Simulation summary

| Formula | Symmetry | System | Method | Remark | Result | experiment |
|---|---|---|---|---|---|---|
| splitting of chemisorbed AlH2Cl into adsorbed AlHCl and a hydrogen adatom on Al-terminated Al3Ti(110) | - | - | r2SCAN+rVV10//rev-vdW-DF2 | this method puts whole depositions too far uphill | reaction energy relative to isolated adsorbed species, without coadsorbate interactions 0.05 eV | - |
| bare W(110) versus β-Si3N4(0001) with 6.0 OH and 6.0 NH per nm² | - | initial uptake of tetrakis(dimethylamido)hafnium after the inhibitor butanal (100 Pa; a layer with a one-molecule gap in each cell wherever it stays), precursor at 10 Pa | transition-state theory on r2SCAN+rVV10 (no better than guessing on published processes) | this method missed its lab check on sticking probabilities; first steps on ideal surfaces, not a film's selectivity; the limits are for a further step that takes 1 s or no time; the slab has a lower form; this approach missed its lab check on selectivity; uptake on W(110) may be too high | lower limit of the base-10 logarithm of the rate of uptake on W(110) relative to that on hydroxylated Si3N4 at 150 °C -4.1; lower limit of the base-10 logarithm of the rate of uptake on W(110) relative to that on hydroxylated Si3N4 at 250 °C -5.4; lower limit of the base-10 logarithm of the rate of uptake on W(110) relative to that on hydroxylated Si3N4 at 350 °C -6.1; upper bound on log₁₀(r_W(110)/r_Si3N4) for hydroxylated Si3N4 at 150 °C -1.2; upper bound on log₁₀(r_W(110)/r_Si3N4) for hydroxylated Si3N4 at 250 °C -3.0; upper bound on log₁₀(r_W(110)/r_Si3N4) for hydroxylated Si3N4 at 350 °C -4.2 | - |
| amorphous In-Ga-Zn oxide (In:Ga:Zn = 2:1:1) | - | interstitial H (charge 0; as H on metal; nearest metals In at 1.9 Å, Ga at 2.5 Å, In at 3.0 Å, Zn at 3.2 Å and In at 3.3 Å) | DFT (r2SCAN) | not checked against measurements; a learned potential made the glass; the structure isn't a minimum in HSE06; this form is never the stable one in HSE06 | rms width of the whole ESR spectrum from In, Ga and H hyperfine coupling 59.6 mT; rms EPR linewidth ΔB_rms (whole pattern, In, Ga and H hyperfine structure, top-contributing nucleus left out) 15.8 mT; effective fraction of the ~170-atom cell over which the spin is delocalised (participation ratio) 0.057 | - |
| tetragonal Sn3PdBa | No. 107 | - | DFT (r2SCAN) | - | cell parameter a 4.925 Å; unit-cell edge length c 11.257 Å | a = 4.879 Å (X-ray powder diffraction) |
| zincblende indium monoarsenide | - | indium vacancies, charge -3, no free-carrier scattering, 1e20 defects/cm³ | PBEsol (partly with r2SCAN force constants) + T-matrix and Boltzmann transport | the same calculation in r2SCAN missed its lab check on dopants that give free carriers; the defect's scattering is probably a little low; from a small supercell, whose images affect the defect strongly; the host's gap nearly or wholly closes in this functional; a lower structure may have been missed; this charge state may not be the stable one | reduction in lattice thermal conductivity at 300 K 65 %; additional thermal resistivity at 300 K 91 m K/kW | - |
| single H2O molecule on a pristine freestanding hexagonal SiO2 bilayer | - | - | RPBE-D3(0) on r2SCAN+rVV10 geometries | r2SCAN+rVV10 missed its lab check on the few such cases measured; partly strain, at r2SCAN+rVV10's lattice constant | ΔE_TS for permeation (vs. free gas) 0.346 eV; diffusion barrier through the sheet, starting from the physisorption site 0.514 eV; barrier E_b from the well in the pore to the highest-energy point of the transit 0.56 eV | - |
| gas-phase reaction ZnMe(NEt2) → ZnMe(NHEt) + C2H4 | - | - | ωB97M(2)//PBE0-D3(BJ) | not checked against measurements | enthalpy of activation at 298 K (one step) 269.1 kJ/mol | - |
| amorphous HfO2 with 6.7 OH per nm² | - | reaction O-[C3H9Si]* + Hf(MeCp)2Me(OMe) → O-Hf(MeCp)2(OMe)* + [C3H9Si]Me (Hf(MeCp)2Me(OMe) = methoxo(methyl)bis(methylcyclopentadienyl)hafnium) at a full inhibitor layer of (dimethylamino)trimethylsilane (bound by SiMe3(NMe2) + H* → SiC3H9* + C2H7N; 2.5 per nm²), less one molecule per cell,, 1.19 nm² cell | r2SCAN+rVV10 | not checked against measurements; one patch of a glass that a learned potential made | energy change of reaction from isolated reactants to adsorbed products -1.54 eV; ΔE, separated reactants → separated products -0.95 eV | - |
| zincblende gallium monophosphide | No. 216 | complex formed by Ga-site Cd and interstitial H, charge 0, C3v symmetry, local vibrational mode: the highest of 4, mainly a stretch of P-H | HSE06 at r2SCAN's lattice | - | harmonic mode frequency ω (64-site supercell, Brillouin zone sampled at one point) 2598 cm^-1 | - |
| aluminium nitride (AlN) | No. 186 | periodically ordered alloy containing 1 Y_Al per 2 Al lattice sites, wurtzite structure, neutral AlYN2 cell of symmetry P3m1, Y fills whole (0001) planes, in tension along [0001], other stresses relaxed | DFT (r2SCAN) | - | shortest Y–N bond length at peak stress among bonds present in the unstrained crystal 2.17 Å; longest Y-N distance at maximum stress among pairs that are neighbours in the undeformed lattice 2.79 Å; shortest Al–N bond length at peak stress among bonds present in the unstrained crystal 2.01 Å; longest Al-N distance at maximum stress among pairs that are neighbours in the undeformed lattice 2.06 Å | - |
| gas-phase ion-pair dissociation e⁻ + InCl(NH2) → In(NH2)⁺ + Cl⁻ + e⁻ | - | - | r2SCAN-D4//ωB97X-D3(BJ) | not checked against measurements | minimum energy thermochemically required for the reaction at 0 K 6.76 eV | - |
| Mo(HN(CH3)2)(N(CH3)2)(NH2) adsorbed on Mo/N-terminated β-Mo2N(001) | - | - | rev-vdW-DF2 | - | net adsorbate charge (Bader partitioning of the electron density) -0.24 e; Δφ on adsorption at 1.08 nm² per adsorbate -1.50 eV; harmonic ν_max of the adsorbate 3385 cm^-1 | - |
| gas-phase reaction [Hf(vinyl)4]2 → 2 Hf(vinyl)4 | - | - | r2SCAN-D4//PBE0-D3(BJ) | not checked against measurements | heat of dissociation at 298 K 49.0 kJ/mol | - |
| fluorinated α-Al2O3(0001), with 15.3 F per nm² | - | ligand transfer F* + SiCl4 → Cl* + SiFCl3, which hands Cl to a top Al atom (originally bonded to 3 O and 3 F), 1.37 nm² cell | HSE06-D3(BJ)//r2SCAN+rVV10 | not checked against measurements | ΔE_ads before reaction (negative if bound) -0.44 eV; ΔE_r between separated reactants and separated products, surface in its lowest-lying structure found 0.52 eV | - |
| InGaZnO4 quenched into the amorphous state at 3 K ps⁻¹ | - | In atom (bonded to 6 O; 3.40 Å from the defect) at an O vacancy holding two H (charge +2; as one H on metal and a hydroxyl; the missing O was bonded to 3 Ga; nearest metals Ga at 1.6 Å, Ga at 2.1 Å, Ga at 2.7 Å, Ga at 2.9 Å and In at 3.4 Å) | LAK on r2SCAN geometries | such values missed their lab check, which had only other elements; a learned potential made the glass; includes a lasting rearrangement of the glass | C_Q (e²qQ/h) of ¹¹⁵In -162 MHz | - |
| Ge–O scission in SiGe oxide by F⁻(aq) (cluster model: Ge(OH)2F-OSiH3) | - | 3 further explicit waters, etchant at 1 mol/L, associative path | ωB97M-V/SMD//B3LYP-D4 | this method missed its lab check | electronic energy of the pre-reaction complex with respect to the separated reactants -65.0 kJ/mol; electronic energy change from the separated reactants to the first transition state (forming the Ge-F bond) -58.8 kJ/mol; electronic energy of INT1 (adduct) relative to the isolated reactants -108.1 kJ/mol; ΔE‡_elec (separated reactants → TS2, Ge–O bond formation) -81.5 kJ/mol; ΔE_el(separated reactants → adduct IM2) -89.3 kJ/mol; relative electronic energy of TS3 (transfer of 2 H, separated reactants = 0) -50.1 kJ/mol | - |
| amorphous In-Ga-Zn oxide (In:Ga:Zn = 1:3:2) | - | In atom (bonded to 4 O at 2.02 to 2.08 Å), defect-free, quenched sample 7 | DFT (r2SCAN) | such values missed their lab check, which had only other elements; a learned potential made the glass | C_Q (e²qQ/h) of ¹¹⁵In 106 MHz; asymmetry parameter η of the electric field gradient tensor 0.62 | - |
| Sn substitutional at the Te site of freestanding single-layer 2H-MoTe2 | - | - | rev-vdW-DF2 | such values missed their lab check | E(+/0) - E_VBM -0.01 eV; donor ionization energy (+/0) 1.12 eV; CTL (+1/0) w.r.t. vacuum -5.09 eV; acceptor ionization energy (0/-) 0.76 eV; E_CBM - E(0/-) 0.35 eV; CTL (0/-1) w.r.t. vacuum -4.32 eV | - |
| gas-phase reaction Ir(MeCp)(C4H6) → Ir(C4H6) + MeCp | - | C4H6: butadiene | a collision-limit estimate on CCSD(T)//PBE0-D3(BJ) | not checked against measurements | log10 of an upper bound on the high-pressure rate constant in s⁻¹ at 200 °C -37.1; log10 of an upper bound on the high-pressure rate constant in s⁻¹ at 300 °C -26.9; log10 of an upper bound on the high-pressure rate constant in s⁻¹ at 400 °C -19.8 | - |
| amorphous mixed oxide of indium, gallium and zinc in the atomic proportions 2:3:1 | - | O atom (bonded to 1 In and 2 Ga; 2.79 Å from the defect) at an O vacancy holding one H (charge +1; as H on metal; the missing O was bonded to 2 In and 1 Ga; nearest metals Ga at 1.7 Å, In at 2.1 Å, In at 3.3 Å, In at 3.5 Å and Ga at 3.6 Å) | LAK on r2SCAN geometries | such values missed their lab check; a learned potential made the glass | ¹⁷O C_Q 4.94 MHz | - |
| orthorhombic titanium disilicide (TiSi2) | No. 70 | selenium on the silicon sublattice at the (001) stacking fault, with a shift of 1/4[110], axes b < a < c | RPBE on r2SCAN geometries | not checked against measurements | E_seg at the site nearest the fault plane, negative for binding -0.178 eV | - |
| H-passivated Si(111) surface with one H bonded to each top-layer Si | - | band of the Si-H stretch of SiH bonded to three Si (4 modes per cell) at the reacting site before the step Si-H* + MoO2Cl2 → Si-MoO2Cl* + HCl, 1.2 nm² cell | rev-vdW-DF2 | - | bond length averaged over the stretching bonds 1.508 Å | - |
| β-Si3N4 (0001) surface with NH2 and NH densities of 6.0 and 6.0 nm⁻², respectively | - | reaction N-H* + Zr(NEtMe)4 → N-Zr(NEtMe)3* + HNEtMe (first ligand exchange), 1.50 nm² cell | r2SCAN+rVV10 | - | bond distance of the new Zr-N bond in the product state 2.08 Å | - |
| the gas-phase dissociative electron attachment e⁻ + BClI → BI + Cl⁻ | - | - | CCSD(T)//ωB97X-D3(BJ) | not checked against measurements | minimum energy thermochemically required for the reaction at 0 K 0.03 eV | - |
| cubic (zinc blende) GaN with 4.17% cation substitution by Zn and 4.17% anion substitution by O | - | stress-free, one quasi-random Ga46Zn2N46O2 cell | DFT (r2SCAN) | not checked against measurements | ΔE vs. wurtzite (B4) 13.6 meV per formula unit | - |
| orthorhombic Ru2Si | No. 62 | - | DFT (r2SCAN) | not checked against measurements | bulk ballistic G/A along [100] (T = 300 K) 0.501 ×10¹⁵ S/m² | - |
| halite-type Al0.75Sc0.25N with boron replacing 8.33% of the host cations | - | stress-free, one quasi-random Al32Sc12B4N48 cell | DFT-LDA | the same calculation in r2SCAN+rVV10 missed its lab check | ΔE vs. wurtzite (B4) 86.7 meV per formula unit | - |
| the reaction Ir(cod)(Cp)* + O* → Ir(cod)* + cyclo[CH(O)CHCHCHCH]* on Ir(111) | - | cod: 1,5-cyclooctadiene | r2SCAN+rVV10//rev-vdW-DF2 | the same calculation in rev-vdW-DF2 missed its lab check; the path may rise further; only an estimate, as no saddle converged | activation energy relative to the separately adsorbed reactants 1.14 eV | - |
| substitutional Cu on the Al sublattice at the Σ3 (112)/[1-10] STGB in L1_2 Al3Sc | - | one solute atom per 1.64 nm² | RPBE | not checked against measurements; the cut leaves faces that lie above the crystal's plain ones | change in Griffith work of interfacial separation per solute atom (Rice-Wang, negative if embrittling), solute kept at the site where cleavage finds it 0.34 eV | - |
| Mo(CH2CHCH2)4* → Mo(CH2CHCH2)3(CH2CHCH)* + H* on Mo(110) | - | - | rev-vdW-DF2 | the barrier may be too low, as DFT didn't follow the whole path | d(C–H) at the transition state for the bond being cleaved 1.31 Å; ν_imag of the transition state (magnitude, slab frozen) 280 cm^-1; net Bader charge of the adsorbate at the transition state -1.75 e; ΔZPE‡ (forward) -0.08 eV | - |
| hydroxylated monoclinic ZrO2(-111), with 4.5 bridging OH per nm² | - | reaction O-H* + HfCl4 → O-HfCl3* + HCl at a full inhibitor layer of aniline (bound by aniline + OH* → C6H6N* + H2O; 2.3 per nm²), 1.33 nm² cell | ωB97M-V//r2SCAN+rVV10 | not checked against measurements; the separated products may be too high | ΔE, separated reactants → separated products -1.68 eV | - |
| clean MgO(100) slab | - | C atom (bonded to H and 2 C) of intact adsorbed acetylacetone (enol), coverage 0.71 per nm² | r2SCAN on r2SCAN+rVV10 geometries | at best metastable, as a reacted form is lower | Bader atomic charge q(C) in the electronic ground state -0.10 e | - |